Simulation summary

compound & symmetry & case & experiment & theory & remark & result \\
\hline
SnZnTe2 & P-6m2 & - & - & rev-vdW-DF2 & - & volume 38.0 Å³ per atom \\
ordered MoS0.5Se1.5 & P3m1 & - & - & DFT (LDA) & - & volume 18.8 Å³ per atom \\
ZnMgGe2O6 & R3 & - & - & PET-OMAD-S (machine-learned potential) & - & shear modulus (Hill average) 78.75 GPa; Young's modulus (Hill average) 205.4 GPa; elastic constant C11 346.7 GPa; elastic constant C12 144.7 GPa; elastic constant C13 88.97 GPa; elastic constant C33 262.7 GPa \\
ZnCa2H6 & I4/mmm & - & - & DFT-PBEsol & doubtful & hole mass (harmonic mean over directions) 0.289 m_e \\
NiCoCu2 & I-4m2 & - & - & PET-OMat-S (machine-learned potential) & - & formation energy 0.12 eV per atom \\
hexagonal-diamond Ge & P63/mmc & -1% uniaxial strain along [11-20] & unstrained Ge (Fd-3m): volume = 22.64 Å³/atom (298 K, diffraction) & PET-MAD-S 1.6 (machine-learned potential) & - & volume 22.9 Å³ per atom \\
AlGaPAs & P3m1 & +1% biaxial strain in the (0001) plane & - & DFT (LDA) & - & volume 21.5 Å³ per atom \\
Ta2LuYO8 & P2 & +3% biaxial strain in the (001) plane & - & DFT-PBEsol & - & energy relative to the unstrained cell 15.07 meV/atom; mean in-plane stress, positive in tension 6.426 GPa \\
AuSbS2 & C2/m & at 1 GPa & - & DFT-PBE & - & density of states at the Fermi level 0.225 states/eV per atom \\
TiHfY2O7 & Cm & - & - & DFT-HSE06 & - & calculated band gap 5.96 eV \\
Au2H2PCl & Pm & - & - & PBE+D3(BJ) & - & density 7.006 g/cm³; mean distance to the nearest neighbour 1.655 Å; lattice constant a 3.721 Å; lattice constant b 4.531 Å; lattice constant c 6.627 Å; β of the conventional cell 101.2 ° \\
Bi3SbTe6 & Cm & +2% biaxial strain in the (100) plane & - & PBE+D3(BJ) & - & energy relative to the unstrained cell 5.129 meV/atom; mean in-plane stress, positive in tension 1.219 GPa \\
Ge2N2O & Cmc21 & +2.4% uniaxial strain along [001] & - & PBE+D3 & - & electron effective mass 0.32 electron masses \\
AsF5 & I4/m & - & - & PET-OMat-S+D3(BJ) (machine-learned potential) & - & elastic constant C44 11.77 GPa; Poisson's ratio (Hill average) 0.222 \\
ordered Ta0.5Nb0.5O2 & Cmmm & at 5 GPa & - & DFT-PBEsol & - & volume 11.5 Å³ per atom \\
Ga3N2As & P3m1 & +1% biaxial strain in the (0001) plane & - & WC & - & density of states within about 0.2 eV of the Fermi level 0.110 states/eV per atom \\
Ta3CN2 & Pmm2 & -1.6% uniaxial strain along [100] & - & PET-OMAD-S (machine-learned potential) & - & energy relative to the unstrained cell 5.347 meV/atom; uniaxial stress, positive in tension -9.489 GPa \\
NbZrCN & P4/mmm & - & - & optB88-vdW & - & volume 11.8 Å³ per atom \\
Co2PtNiSi4 & Pm & +1% biaxial strain in the (010) plane & - & DFT-PBEsol & - & calculated band gap 0.00 eV \\
CuCo & R-3m & +0.75% uniaxial strain along [11-20] & - & MS2 & - & calculated band gap 0.00 eV \\
CuAu-type IrNb & - & - & - & DFT-PBE & - & density of states within about 0.2 eV of the Fermi level 0.834 states/eV per atom; mean Fermi velocity 6.057 10⁵ m/s; Drude plasma energy (mean over directions) 7.661 eV; Drude plasma energy (in the basal plane) 7.710 eV; Drude plasma energy (along c) 7.561 eV; resistivity times mean free path, ρλ (mean over directions) 5.942 10⁻¹⁶ Ω m² \\
L10 VIr & P4/mmm & - & - & PW91 & - & density of states within about 0.4 eV of the Fermi level 1.113 states/eV per atom \\
Ba2BiTaO6 & C2/m & - & - & DFT-PBE & - & shortest distance from Bi to another atom 2.367 Å \\
LaSi2 & P4132 & - & - & DFT-PBEsol & - & volume 21.5 Å³ per atom \\
Al4P2NSb & Pmm2 & - & - & DFT-PBE & without LO-TO splitting & highest zone-center phonon 615 cm⁻¹ \\
Au2P3 & C2/m & at 1.5 GPa & - & DFT-PBE & - & longest distance from Au to its first shell of neighbours 2.354 Å; change in volume -1.826 % \\
W6Nb & Fmmm & - & - & DFT-PBE & - & volume 16.4 Å³ per atom \\
ScPd5 & F-43m & - & - & PET-OMat-S (machine-learned potential) & - & shear modulus (Hill average) 51.05 GPa; Young's modulus (Hill average) 136.6 GPa; elastic constant C11 196.3 GPa; elastic constant C12 112.7 GPa; elastic constant C44 58.31 GPa \\
α-cristobalite SiO2 & P41212 & - & volume = 14.11 Å³/atom (10 K, diffraction) & non-SCC DFTB (tight binding) & - & volume 13.5 Å³ per atom \\
wurtzite GaN & - & - & electronic permittivity = 5.35 (hexagonal, 298 K), refractive index = 2.33 (hexagonal, at 1240 nm, at 1 eV) & DFT-PBE & - & lowest optical phonon at the zone centre (negative if imaginary) 137.5 cm⁻¹; mean electronic relative permittivity 5.984; long-wavelength refractive index (mean over directions) 2.446 \\
hexagonal BN & - & -0.8% uniaxial strain along [11-20] & - & GFN1-xTB (tight binding) & - & energy relative to the unstrained cell 1.433 meV/atom; uniaxial stress, positive in tension -6.312 GPa \\
RhRu & C2 & at 8 GPa & - & DFT-r2SCAN & - & volume 13.3 Å³ per atom \\